Simulation summary

rhombohedral Pb4SnS4Se in R3m, -2.4% (11-20) biaxial strain by SevenNet-l3i5 (machine-learned potential) → volume 26.5 Å3/atom
FeMgO2 in C2/m by PBEsol (remark: not the ground state) → theoretical density 4.922 g cm⁻³, nearest-neighbor distance averaged over all atoms 2.079 angstrom, cell parameter a 5.197 angstrom, unit-cell edge length b 2.927 angstrom, lattice parameter c 5.218 angstrom, β (conventional cell) 107.6 °
monoclinic dicopper tin trisulfide by PBEsol → cell parameter a 6.595 angstrom, unit-cell edge length b 11.42 angstrom, lattice parameter c 6.620 angstrom, theoretical density 4.840 g cm⁻³, nearest-neighbor distance averaged over all atoms 2.295 angstrom, β (conventional cell) 109.7 ° [expt.: a = 6.65, b = 11.53, c = 6.66 Å (powder, on the paper's own axes), density 4.708 g/cm³ (monoclinic, single crystal, X-ray density)]
rhombohedral octalithium plumbate in R-3 by PBE (remark: without LO-TO splitting) → maximum zone-center phonon frequency (no LO-TO splitting) 598 cm-1
Ca6Mn5O15 in R32 by PBE+U → magnetization M 0.04 μB per atom
monoclinic lithium niobate in C2/m, under an applied pressure of 12 GPa by PBEsol → enthalpy relative to the R-3c phase 74.96 meV atom⁻¹
MoP in P-6m2, -1% biaxial strain in the (10-10) plane by PET-OMAD-S (machine-learned potential) → E_strained − E_unstrained 3.570 meV atom⁻¹, mean in-plane stress σ∥ (positive = tensile) -3.996 GPa
rhombohedral Ti13Co8Al9 in R3m by PBE → cell parameter a 8.458 angstrom, lattice parameter c 20.80 angstrom